| crystal | symmetry | method | atomic volume [Å³/atom] | observed |
|---|---|---|---|---|
| orthorhombic tungsten aluminium boride | Cmcm, orthorhombic | DFT-r2SCAN | 11.5 | - |
| cubic Ga3Zr | Pm-3m, cubic | DFT-r2SCAN | 17.1 | Ga3Zr (I4/mmm): volume 17.21 Å³/atom (diffraction) |
| CsRb2LuF6 | Pc | DFT-r2SCAN | 21.2 | - |
| tetragonal Pt2PbSe3 | P4_12_12, tetragonal | DFT-r2SCAN | 27.0 | - |
| CaRh2O4 | Pnma | DFT-r2SCAN | 10.8 | volume 10.48 Å³/atom (diffraction) |
| O3-ScNaO2 | R-3m, rhombohedral | r2SCAN+rVV10 | 11.5 | volume 11.77 Å³/atom (diffraction) |
| SrAl2S4 | I422 | r2SCAN+rVV10 | 23.2 | - |
| tetragonal ZnLaSb2 | P4/nmm, tetragonal | r2SCAN+rVV10 | 26.1 | - |
| trigonal Zn2CaAs2 | P-3m1, trigonal | DFT-HSE06 | 21.1 | volume 21.03 Å³/atom (diffraction) |
| cubic SnMgCs2Cl6 | Fm-3m, cubic | r2SCAN+rVV10 | 29.4 | - |
| orthorhombic HfPbSe3 | Cmcm, orthorhombic | DFT-r2SCAN | 26.2 | - |
| hexagonal Ga2La2I | P6_3/mmc, hexagonal | r2SCAN+rVV10 | 27.9 | - |
| trigonal Hg2Ti2C | P-3m1, trigonal | DFT-r2SCAN | 16.1 | - |
| rhombohedral SnI | R-3m, rhombohedral | r2SCAN+rVV10 | 44.7 | - |
| tetragonal RhCa2H6 | P4mm, tetragonal | DFT-r2SCAN | 10.5 | - |
| KAgSb | P4/nmm | DFT-r2SCAN | 30.3 | - |
| cubic AlTa3 | Pm-3n, cubic | DFT-r2SCAN | 17.4 | - |
| tetragonal LuLiO2 | I4_1/amd, tetragonal | DFT-r2SCAN | 11.9 | - |
| orthorhombic ReWB | Fmmm, orthorhombic | DFT-r2SCAN | 11.9 | - |
| rhombohedral SnInNi3Se2 | R-3m, rhombohedral | DFT-r2SCAN | 17.1 | - |
| monoclinic KNa2NbSbO14P3 | Cc, monoclinic | DFT-r2SCAN | 12.6 | - |
| SnWO4 | I41/a | r2SCAN+rVV10 | 14.1 | SnWO4 (Pnna): volume 13.65 Å³/atom (diffraction) |
| monoclinic BSBr | Cc, monoclinic | r2SCAN+D4 | 24.2 | BSBr (P21/c): volume 26.09 Å³/atom (diffraction) |
| tetragonal ordered Cs0.5Na0.5HS | I4/m, tetragonal | DFT-r2SCAN | 23.4 | - |